Simulation summary

crystal, symmetry, experimental value, functional, average volume per atom [Å³ per atom]
tetragonal Cu3NiAl4, P4/mmm, -, MS-B86bl, 12.7
orthorhombic In2GaBP4, Pmm2, -, r²SCAN, 20.3
orthorhombic Mg2GeO4, Fddd, Mg2GeO4 (Fd-3m): volume 10.01 Å³/atom (diffraction), HSE, 11.1
rhombohedral RbGdSe2, R-3m, "volume 30.84 Å³/atom (153 K, diffraction)", r²SCAN, 31.4
tetragonal BaBiS2F, P4/nmm, -, GGA-PBEsol, 24.1
orthorhombic Ba3MgGe2, Ibam, -, GGA-PBEsol, 33.6
monoclinic In2O3, C2/m, In2O3 (R-3c): volume 12.61 Å³/atom (diffraction), r²SCAN, 13.3
monoclinic BaPbOsO6, C2, -, r²SCAN, 17.0
rhombohedral CdHg3ZnTe5, R3m, -, Stillinger-Weber (force field), 32.6
PtIn, Pm-3m, -, GGA-PBEsol, 17.4
trigonal Co2Al3, P-3m1, -, r²SCAN, 13.3
monoclinic Na5HCl2F2, C2/m, -, GGA-PBEsol, 16.6